{"compound": "FeCoB2", "space_group": "Pmn21", "system": "-1.5% biaxial strain in the (010) plane", "method": "revPBE", "volume [Å³ per atom]": 7.9}
{"compound": "trigonal FeIr3Ni2Si3", "space_group": "P3m1", "method": "DFT-PBEsol", "volume [Å³ per atom]": 13.5}
{"compound": "WZ AlAs", "system": "+1% isotropic strain within the (0001) plane", "method": "revPBE+D3(BJ)", "volume [Å³ per atom]": 22.5, "measured": "unstrained AlAs (F-43m): volume = 22.67 Å³/atom (diffraction)"}
{"compound": "tetragonal ZrH2", "system": "at 8 GPa", "method": "DFT-r2SCAN", "volume [Å³ per atom]": 8.7, "measured": "ZrH2 (I4/mmm) at ambient pressure: volume = 9.25 Å³/atom (diffraction)"}
{"compound": "cubic AgSb3", "space_group": "Pm-3m", "method": "DFT-PBE", "volume [Å³ per atom]": 25.6}
{"compound": "orthorhombic ZnSnO2", "space_group": "Pmm2", "method": "PET-MAD-S 1.6+D3(BJ) (machine-learned potential)", "volume [Å³ per atom]": 16.3}
{"compound": "hexagonal NbMoS2Se2", "space_group": "P-6m2", "system": "+1.5% isotropic strain within the (0001) plane", "method": "PBE+D3(BJ)", "volume [Å³ per atom]": 19.6}
{"compound": "monoclinic ordered ScIn0.5Ga0.5O3", "space_group": "Cm", "method": "DFT (LDA)", "volume [Å³ per atom]": 11.5}
{"compound": "monoclinic ordered Hf0.25Zr0.75Si", "space_group": "Pm", "method": "DFT (LDA)", "volume [Å³ per atom]": 16.9}
{"compound": "tsumoite (BiTe)", "system": "-1% isotropic strain within the (0001) plane", "method": "GFN1-xTB (tight binding)", "volume [Å³ per atom]": 30.8, "measured": "unstrained BiTe (P-3m1): volume = 33.94 Å³/atom (diffraction)"}
{"compound": "orthorhombic ordered Sc0.75Al0.25N", "space_group": "Cmmm", "method": "DFT-PBEsol", "volume [Å³ per atom]": 10.5}
{"compound": "monoclinic CsRb3Co2O5", "space_group": "C2/c", "method": "PBE+U", "volume [Å³ per atom]": 20.9}